According to WC, Co1 Ge1 [Pm-3m] (lattice fixed to that of CoFe) (remark: doubtful) has a magnetic moment of 0.27 Bohr magnetons per atom.

At the PBE0@PBE level, M-type YTaO4 shows a calculated VBM–CBM gap of 6.63 eV. As measured, it has an optical gap of 5.0 eV (single crystal, absorption edge from Tauc plots of polarized transmittance).

According to rev-vdW-DF2, Mn2 Se1 Te1 [P-6m2] (+0.8% equibiaxial strain in (0001)) has a magnetic moment of 0.00 Bohr magnetons per atom.

According to SevenNet-0 (machine-learned potential), Ir1 Ti1 [Pm-3m] (remark: doubtful: the cell is unstable against strain in DFT) has a C11 of 215.0 GPa, a C12 of 231.2 GPa and a C44 of 68.33 GPa.

At the MACE-MPA-0 (machine-learned potential) level, β-Y2Si2O7 [C2/m] (+0.5% uniaxial strain along [010]) shows a V/N of 13.5 Å3/atom. In experiments on unstrained Y2Si2O7 (C2/m), the volume is 12.92 Å³/atom (280 K, diffraction).

According to PET-MAD-S 1.6 (machine-learned potential), Be [P6_3/mmc] has a V/N of 8.0 Å3/atom. In experiments on Be (P63/mmc), the volume is 8.11 Å³/atom (diffraction).

At the PBE level, O4 Si1 Sn1 [I4_1/a] shows an a of 4.710 Å, a cell length c of 10.97 Å, a theoretical density of 5.755 g cm⁻³ and an average nearest-neighbor distance of 1.742 Å.

According to PBE, K1 La1 O6 Ti1 Zr1 [P2/m] has a Voigt–Reuss–Hill shear modulus of 92.69 GPa and an E_VRH of 233.3 GPa.

At the PBE level, O6 Pb2 Ti1 Zr1 [P4mm] (uniaxial strain ∥ [110]: -2%) shows a reciprocal of the direction-averaged inverse hole effective mass of 0.591 mₑ, a strain energy of 1.373 meV/atom and a uniaxial stress σ (positive in tension) of -1.834 GPa.

According to r2SCAN, Mg2SSe [P-4m2] has a V/N of 24.3 Å3/atom.

At the PW91 level, B1 C2 V1 [P3m1] (remark: doubtful: it includes the strain energy of another functional's geometry) shows a ΔH_f of 0.38 eV atom⁻¹.

At the GFN1-xTB (tight binding) level, Ni1 Si2 [Fm-3m] ((001) in-plane biaxial strain of +3%, no out-of-plane cell relaxation) shows a strain energy of 14.92 meV/atom and a mean in-plane normal stress in the tension-positive convention of 4.849 GPa.